Calculated properties

GGA-PBE gives a neutral Hf vacancy (site 2 of 2) in HfTiO4 in Cm (36-atom cell, from the pure elements) (remark: doubtful) an E$_{f}$ of 16.68 eV.
PET-MAD-S 1.6 (machine-learned potential) gives NbV5Sn2 in P-4m2 a Voigt–Reuss–Hill shear modulus of 47.51 GPa, an isotropic Young's modulus in the Voigt–Reuss–Hill (VRH) scheme of 129.1 GPa, a maximum phonon frequency at Γ (simulation cell) of 268.2 1/cm, a mixing energy relative to V$_{3}$Sn and Nb$_{3}$Sn in the Pm$\bar{3}$n structure of 24.31 meV per atom, a Poisson's ratio (Voigt–Reuss–Hill average) of 0.359 and a polycrystalline longitudinal sound velocity of 5.264 km/s.
GGA-PBEsol predicts that a Cl substitutional on N (ClN) in titanium(III) nitride (1 in every 16 substituted) has a density of states within about 0.4 eV of the Fermi energy of 0.399 states/eV per atom.
GGA-PBEsol gives the (110) surface of zinc-blende GaAs in F-43m (18.1 Å film) an ionization potential of 4.92 eV. Experiment gives it an ionisation energy of 5.4 eV (single crystal, (110) face, cleaved surface, photoelectric yield spectra).
PET-OMat-S (machine-learned potential) predicts that a Te substitutional on Se (TeSe) (next to 3 Mo) in trigonal Mo1 S2 Se2 Ta1 in P3m1 (1 in every 8 substituted) (remark: doubtful: it includes the strain energy of another functional's geometry) has a ΔE$_{sub}$ of 0.59 eV.
GGA-PBEsol gives HfMoNi2Si8 in P2/m a cell volume per atom of 14.7 Å³/atom.
Stillinger-Weber (force field) predicts that HgZnTe2 in P-4m2 has a bulk modulus K of 47 GPa.
PBE+D3(BJ) predicts that monoclinic Ag1 Br4 In1 in P2$_{1}$/c (remark: doubtful: it includes the strain energy of another functional's geometry) has a ΔE$_{f}$ of -0.82 eV atom⁻¹.
GGA-PBE predicts that the neutral As vacancy (VAs) (next to 3 Al and 1 Ga) in orthorhombic Al2 As3 Ga1 in Imm2 (30-atom host supercell, chemical potentials taken from the elemental phases) (remark: doubtful: it includes the strain energy of another functional's geometry) has an E$_{f}$ of 3.57 eV.
GGA-PBEsol gives the (100) surface plane of tetragonal Be2 Ge1 Li1 Pb1 in P4/nmm (film thickness 5.9 Å) a WF of 4.02 eV.
HSE gives rhombohedral Na1 S2 Yb1 in R$\bar{3}$m (remark: 4f levels left out) a theoretical band-gap energy of 3.29 eV. Experiment gives it a band gap of 2.7 eV (optical absorption).
r²SCAN+D3(BJ) predicts that a freestanding sheet of monoclinic Nb1 S2 Se2 W1 in Cm (1L) has a density of states within about 0.2 eV of the Fermi energy of 0.464 states/eV per atom.
GGA-PBE gives the (110) surface plane of orthorhombic ordered TiGa$_{0.5}$Al$_{0.5}$ in Pmmm (film thickness 9.2 Å) a WF of 4.06 eV.
GGA-PBEsol gives rhombohedral Al1 Ga1 In2 S6 in R3 a cell volume per atom of 19.6 Å³/atom.
LAK predicts that the (110) surface plane of zinc-blende boron monophosphide in F$\bar{4}$3m (film thickness 4.8 Å) (remark: doubtful: it includes the strain energy of another functional's geometry) has a γ$_{surf}$ of 2.15 J m⁻².
RPBE predicts that the (0001) surface plane of C40 vanadium disilicide in P6$_{2}$22 (film thickness 10.6 Å) has a total magnetic moment per atom of 0.21 μB per atom.